{"compound": "Sc3Ni4Sb4", "space_group": "I-42m, #121", "method": "PBE", "magnetic moment [μ_B/atom]": 0.0}
{"compound": "LiPrW2O8", "space_group": "P-1, #2", "method": "HSE06", "remark": "4f levels left out", "calculated E_g [eV]": 5.1}
{"compound": "FeIn2O4(OH)", "space_group": "P3m1, #156", "method": "r2SCAN+rVV10", "magnetic moment [μ_B/atom]": 0.0}
{"compound": "CeCrFeB6", "space_group": "Imm2, #44", "method": "r2SCAN", "compression modulus [GPa]": 206}
{"compound": "Bi2NpO6Cl", "space_group": "P-3m1, #164", "method": "r2SCAN+rVV10", "cell volume per atom [Å³/atom]": 23}
{"compound": "Ba2Bi2O2Te3", "space_group": "C2/m, #12", "method": "r2SCAN+rVV10", "enthalpy of formation [eV/atom]": -1.6}
{"compound": "BaHgO2", "space_group": "R-3m, #166", "system": "start: r²SCAN", "method": "GW (G0W0@r2SCAN)", "calculated E_g [eV]": 4.6}
{"compound": "Al2CrSe4", "space_group": "I4/m, #87", "method": "HSE06", "calculated E_g [eV]": 3.1}
{"compound": "LiNi2MnO6", "space_group": "C2, #5", "method": "r2SCAN+U", "enthalpy of formation [eV/atom]": -1.4}
{"compound": "RbAlO2", "space_group": "Fd-3m, #227", "method": "PBE", "calculated min. direct gap [eV]": 3.36}
{"compound": "VF2", "space_group": "P-3m1, #164", "method": "r2SCAN+rVV10", "enthalpy of formation [eV/atom]": -3.0}
{"compound": "YZrSb", "space_group": "I4/mmm, #139", "method": "r2SCAN", "shear modulus μ [GPa]": 45, "tensile modulus [GPa]": 114}
{"compound": "MgFeMoO4", "space_group": "Imma, #74", "method": "r2SCAN+U", "calculated density [g/cm^3]": 5.06, "ΔE vs. competing phases [meV atom⁻¹]": -3}
{"compound": "BeSiO3", "space_group": "R-3c, #167", "method": "PBE", "calculated density [g/cm^3]": 3.77, "ΔE vs. competing phases [meV atom⁻¹]": 288, "E_coh per atom [eV/atom]": 6.01}
{"compound": "Pd6PtHg2Tl", "space_group": "Cmmm", "method": "r2SCAN", "cell volume per atom [Å³/atom]": 17}
{"compound": "K2Tl4(CO3)3", "space_group": "Cm, #8", "method": "a fit to the RPA's screening (on r2SCAN's bands)", "screening parameter μ [Å⁻¹]": 1.22}
{"compound": "RbBi2F7", "space_group": "C2/m, #12", "method": "r2SCAN+rVV10", "calculated E_g [eV]": 5.0}
{"compound": "BaCu2O4", "space_group": "Cmmm", "method": "r2SCAN+rVV10", "magnetic moment [μ_B/atom]": 0.0}
{"compound": "BiTeF", "space_group": "P63mc", "method": "r2SCAN+D4", "enthalpy of formation [eV/atom]": -1.2}
{"compound": "Sr3Fe3O8", "space_group": "C2/m", "method": "r2SCAN+U+rVV10", "site magnetic moment (max.) [μB]": 3.83, "μ_0M [T]": 0.27, "magnitude of the spin polarization at the Fermi level [%]": 100, "E(lowest non-FM order) − E(FM) [meV per magnetic atom]": -138}
{"compound": "Cs2Hg2CdTe4", "space_group": "Ibam, #72", "method": "r2SCAN+rVV10", "calculated density [g/cm^3]": 6.21, "ΔE vs. competing phases [meV atom⁻¹]": -1, "E_coh per atom [eV/atom]": 2.29}
{"compound": "Tb4Nb2O11", "space_group": "P2, #3", "method": "PBE", "calculated density [g/cm^3]": 7.13, "ΔE vs. competing phases [meV atom⁻¹]": 100}
{"compound": "pyrochlore KOs2O6", "method": "PBE", "cell volume per atom [Å³/atom]": 15, "lab value": "volume 14.25 Å³/atom (diffraction)"}
{"compound": "Ni2HfSb", "space_group": "P63/mmc", "method": "r2SCAN", "cell volume per atom [Å³/atom]": 16}